First-principles data

1. KInO2 (R-3m): r2SCAN meta-GGA volume per atom 14.5 Å³/atom
2. monoclinic TaInO4: HSE06 hybrid DFT volume per atom 12.1 Å³/atom; vs measured: volume 11.98 Å³/atom (diffraction)
3. Mo2FeO4 (I41/amd): r2SCAN+U volume per atom 12.2 Å³/atom
4. AlFeNb (Imma): r2SCAN meta-GGA volume per atom 14.5 Å³/atom
5. AlAg2LaTe4 (I-42m): r2SCAN meta-GGA volume per atom 29.9 Å³/atom
6. AlYAs2 (I-42d): HSE06+D3 volume per atom 22.3 Å³/atom
7. Zr3Ti3Pb2B (P-62m): r2SCAN meta-GGA volume per atom 19.4 Å³/atom
8. Zr2Y2O7 (Fd-3m): r2SCAN meta-GGA volume per atom 13.1 Å³/atom
9. SnW9Ta2 (I4/mmm): r2SCAN meta-GGA volume per atom 17.0 Å³/atom
10. Sc4C2SCl (R-3m): r2SCAN meta-GGA volume per atom 15.6 Å³/atom
11. Sn2SrLi2Te4 (R-3m): r2SCAN meta-GGA volume per atom 30.9 Å³/atom
12. Li12Zr4Nb4Te7SeO48 (P1): r2SCANh volume per atom 10.8 Å³/atom
13. CdZnGe2As4 (I-42m): HSE06 hybrid DFT volume per atom 24.1 Å³/atom
14. Ir4Co5 (Cmcm): r2SCAN meta-GGA volume per atom 12.5 Å³/atom
15. PtY2LuC (Cmcm): r2SCAN meta-GGA volume per atom 21.1 Å³/atom
16. Cr15MnBi3Ag4SrO56 (P1): r2SCAN meta-GGA volume per atom 14.7 Å³/atom
17. ScKSe2 (C2/c): HSE06 hybrid DFT volume per atom 32.4 Å³/atom
18. PtTa2S6 (Cc): r2SCAN+rVV10 volume per atom 20.4 Å³/atom
19. Cu23ZnAs7PoS32 (Cm): r2SCANh volume per atom 18.4 Å³/atom
20. ordered Ga0.875Al0.125Sb (F-43m): r2SCAN+rVV10 volume per atom 28.5 Å³/atom
21. Y5La3O12 (Pm): HSE06 hybrid DFT volume per atom 14.9 Å³/atom
22. Cs2C2O4 (P21/c): r2SCAN+rVV10 volume per atom 18.6 Å³/atom; vs measured: volume 19.46 Å³/atom (diffraction)
23. BeMgCs2As2 (Ibam): r2SCAN+rVV10 volume per atom 27.4 Å³/atom
24. Co2FeTiSb2 (P-4m2): r2SCAN meta-GGA volume per atom 16.5 Å³/atom